Computed values

| Compound | Space group | Case | Theory | Remark | Result | lab value |
|---|---|---|---|---|---|---|
| AlAsBiGa | R3m | neutral gallium vacancy, cell size N$_{atoms}$ = 28 | DFT (LDA) | - | average outward relaxation of the first-neighbor shell around the defect -0.238 Å; displacement d$_{max}$ of the most displaced host atom 0.720 Å | - |
| Bi2SSeTe | R3m | - | MACE-MPA-0 (machine-learned potential) | doubtful: it includes the strain energy of another functional's geometry | E$_{f}$ -0.34 eV/atom | - |
| GePdPtSi(100) slab | Pmn2$_{1}$ | 3.6 Å thin film | DFT (r2SCAN) | - | density of states N(E) averaged over approximately E$_{F}$ ± 0.2 eV 0.529 states/eV per atom | - |
| Pt(111) slab | - | 11.4 Å thin film | DFT (PBEsol) | - | surface energy per unit area 1.90 J/m² | Pt (Fm-3m): mean surface energy 2.28 J/m² (polycrystal) |
| Al$_{5}$As$_{2}$Ga$_{2}$InP$_{6}$ | P1 | neutral copper at an interstitial site, 32-site supercell, all Δμ = 0 relative to the elemental phases | DFT (LDA) | doubtful: it includes the strain energy of another functional's geometry | energy of formation 1.84 eV | - |
| CoPd(110) slab | Pmmm | 4.2 Å thin film | optB88-vdW | - | density of states N(E) averaged over approximately E$_{F}$ ± 0.2 eV 0.956 states/eV per atom; spin polarization near E$_{F}$ -60.00 %; maximum atom-resolved spin moment 1.883 μ_B | - |
| MoO$_{9}$W$_{2}$ | Cmmm | - | B3LYP | - | calculated energy gap 1.67 eV | - |
| Al$_{2}$CuPt(001) slab | P2$_{1}$ | 9.6 Å thin film | AM05 | - | workfunction 4.33 eV | - |
| Fe3PtPdNi | Amm2 | - | MACE-MPA-0 (machine-learned potential) | without LO-TO splitting | top zone-centre optical mode 219 cm-1 | - |
| CuO$_{4}$Sn$_{3}$ | - | two-dimensional crystal | DFT (PBEsol) | - | mean nearest-neighbor separation 2.042 Å; thickness d from the bottommost to the topmost atom 2.388 Å; a 5.342 Å; mean interatomic distance between tin and its 4 nearest neighbouring atoms 2.228 Å; mean interatomic distance between copper and its 4 nearest neighbouring atoms 1.930 Å | - |
| Al$_{2}$AsP | R3m | neutral aluminum antisite on the arsenic site, +1.2% equibiaxial strain in (0001) ∥ cubic {111}, supercell size: 28 atoms, pure elemental reservoirs | DFT (PBEsol) | - | energy of formation 3.94 eV | - |
| Sb$_{2}$Se$_{2}$Te | R3m | two-dimensional crystal, 2L | HSE06@PBE | - | calculated energy gap 0.56 eV | - |
| ZrGeO4 | Cmmm | - | DFT (PBEsol) | - | total (electronic + ionic) dielectric constant 24.4 | - |
| LiNbO$_{2}$ | P6$_{3}$/mmc | zirconium dopant on a niobium site, biaxial ε$_{∥}$ = +1% on (0001), doping level 1/8 | hybrid DFT (HSE06) | doubtful: the moment doesn't fit the electron count, so bands are partly filled on this k-mesh | calculated largest eigenvalue gap in the neighborhood of the Fermi level 1.494 eV; calculated energy of the lowest unoccupied state relative to the highest occupied state 0.000 eV; total spin moment per cell 0.777 μ_B; maximum atom-resolved spin moment 0.122 μ_B | - |
| alpha-quartz O$_{2}$Si(0001) slab | - | 9.1 Å thin film | hybrid DFT (HSE06) | - | calculated minimum direct band gap 5.431 eV | bulk O2Si (P42/mnm): optical gap 8.75 eV (single crystal, 290 K, optical absorption threshold) |
| WMoN2 | P3m1 | - | DFT (PBEsol) | - | a 2.905 Å; c lattice constant 6.322 Å | - |
| TaWN2 | P-6m2 | (11-20) surface, 7.2 Å film | DFT (PBEsol) | - | density of states N(E) averaged over approximately E$_{F}$ ± 0.2 eV 0.430 states/eV per atom | - |
| δ-MoN | P63mc | - | DFT (PBE) | - | a 5.754 Å; c lattice constant 5.660 Å | a = 5.737, c = 5.619 Å (powder, neutron diffraction) |
| Co$_{3}$NiSi$_{8}$ | Pmmm | platinum dopant on a cobalt site (site 2 of 2), 1 out of 6 | DFT (LDA) | - | density of states N(E) averaged over approximately E$_{F}$ ± 0.4 eV 0.226 states/eV per atom | - |
| TiMoN2 | P-6m2 | (11-20) surface, 7.2 Å film | DFT (LDA) | - | workfunction 3.99 eV | - |
| diamond (C) | - | - | AM05 | - | calculated energy gap 4.04 eV | band gap 5.5 eV (diamond, 298 K) |
| Ge$_{3}$Si$_{4}$Sn | P3m1 | - | DFT (PBEsol) | - | a 3.992 Å; c lattice constant 13.16 Å | - |
| GaInSe$_{2}$(110) slab | P4/mmm | 8.5 Å thin film | PBEsol+D3(BJ) | - | calculated energy gap 0.00 eV | - |
| Cd2SeTe | P3m1 | (11-20) surface, 4.4 Å film | GLLB-SC | - | calculated energy gap 3.89 eV | - |